Simulation summary

Pt-Cu compound PtCu8 (I4/mmm) by MEAM (force field) -> volume per atom 12 Å³ per atom
magnesium silicide (Mg2Si) (Pnma) by r2SCAN -> volume per atom 20 Å³ per atom; vs experiment: Mg2Si (Fm-3m): volume 21.22 Å³/atom (diffraction)
ScAuAg (P4/mmm) by SevenNet-0 (machine-learned potential) -> volume per atom 19 Å³ per atom
FeCu8 (I4/mmm) by MACE-MPA-0 (machine-learned potential) (remark: not the ground state) -> volume per atom 12 Å³ per atom
scandium titanium silicide (ScTiSi) (P4/nmm) by r2SCAN -> volume per atom 18 Å³ per atom
Y2Se2Te (Immm) by HSE06 -> volume per atom 32 Å³ per atom
FeSeS (P213) by PET-OMat-S (machine-learned potential) -> volume per atom 14 Å³ per atom
Bi4Sb2Se9 (P-1) by HSE06+D3 -> volume per atom 29 Å³ per atom
Bi8Se5STe6 (Pm) by PET-MAD-S 1.6+D3(BJ) (machine-learned potential) -> volume per atom 31 Å³ per atom
MoSeTe (Imm2) by r2SCAN+rVV10 -> volume per atom 23 Å³ per atom
PrAu2Si2 (I4/mmm) by PBEsol -> volume per atom 19 Å³ per atom; vs experiment: volume 18.87 Å³/atom (diffraction)
Ni-Pd-Ti compound NiPd3Ti4 (Cm) by MACE-MPA-0 (machine-learned potential) (remark: doubtful) -> volume per atom 15 Å³ per atom
K2CdGeSe2S2 (C2) by r2SCAN -> volume per atom 26 Å³ per atom
Ag-Zn-In compound Ag2ZnIn (I4/mmm) by PET-OMat-S (machine-learned potential) -> volume per atom 19 Å³ per atom
Pd2Au3In8 (Cmmm) by LDA -> volume per atom 21 Å³ per atom
Ru-Co-Cu compound RuCoCu (P-3m1) by SevenNet-0 (machine-learned potential) -> volume per atom 12 Å³ per atom
barium lanthanum titanium oxide (BaLaTi2O6) (P4/mmm) by SevenNet-0 (machine-learned potential) -> volume per atom 13 Å³ per atom
Mg-Zn-Ga compound MgZnGa (C2/m) by PBEsol -> volume per atom 17 Å³ per atom
VMoS2TeSe (Pm) by rev-vdW-DF2 -> volume per atom 20 Å³ per atom
zinc cadmium mercury telluride (Zn3Cd2HgTe6) (Cm) by PBEsol -> volume per atom 31 Å³ per atom
Hf-Zr-Ga-Bi compound Hf3Zr3GaBi2 (P-62m) by PET-OMAD-S (machine-learned potential) -> volume per atom 22 Å³ per atom
titanium orthosilicate (TiSiO4) (P63mc) by PBEsol -> volume per atom 21 Å³ per atom
Ac4Cu3AgO4SeS3 (Cm) by r2SCAN -> volume per atom 19 Å³ per atom
Pt-Al compound Pt5Al (C2/m) by r2SCAN -> volume per atom 15 Å³ per atom